We ran r2SCAN+U on cubic Li6CoF8 [Fm-3m] and found that its volume per atom is 9.1 A^3/atom.
We ran r²SCAN on BiTh2SbN2 [Pccm] and found that its volume per atom is 24.2 A^3/atom.
We ran r²SCAN on orthorhombic BaCaP [Pnma] and found that its volume per atom is 29.8 A^3/atom.
We ran r²SCAN on hexagonal Th3Be2Si3F [P-62m] and found that its volume per atom is 20.1 A^3/atom.
When cubic K2ThWO6 [Fm-3m] is calculated with r²SCAN, the volume per atom is 15.1 A^3/atom.
We ran r²SCAN on hexagonal NaI2F [P-6m2] and found that its volume per atom is 30.6 A^3/atom.
When Y4Pb3Si [Amm2] is calculated with r²SCAN, the volume per atom is 27.3 A^3/atom.
When trigonal Zr2PTe2 [P-3m1] is calculated with r2SCAN+rVV10, the volume per atom is 25.6 A^3/atom.
We ran PBE on hexagonal YPd2Cu3 [P6/mmm] and found that its volume per atom is 16.2 A^3/atom.
We ran r2SCAN+D4 on Pt2TeIBr [Imm2] and found that its volume per atom is 28.6 A^3/atom.
We ran r²SCAN on orthorhombic ordered Hf0.5Ti0.5O2 [Cmm2] and found that its volume per atom is 11.6 A^3/atom.
We ran r²SCAN on tetragonal TiB2 [I41/amd] and found that its volume per atom is 8.4 A^3/atom. When TiB2 (P6/mmm) is measured, the volume is 8.59 Å³/atom (diffraction).
We ran r²SCAN on Sr2Pd2Al [Fdd2] and found that its volume per atom is 24.7 A^3/atom. In the lab, it shows a volume of 24.52 Å³/atom (293 K, diffraction).
When orthorhombic SrCuSn2 [Cmcm] is calculated with r²SCAN, the volume per atom is 25.5 A^3/atom. In experiments on it, the volume is 25.24 Å³/atom (diffraction).
When orthorhombic Li2SiO3 [Cmc21] is calculated with r2SCAN+rVV10, the volume per atom is 9.6 A^3/atom. In experiments on it, the volume is 9.84 Å³/atom (diffraction).
We ran r²SCAN on SnSiO4 [Cmmm] and found that its volume per atom is 9.8 A^3/atom.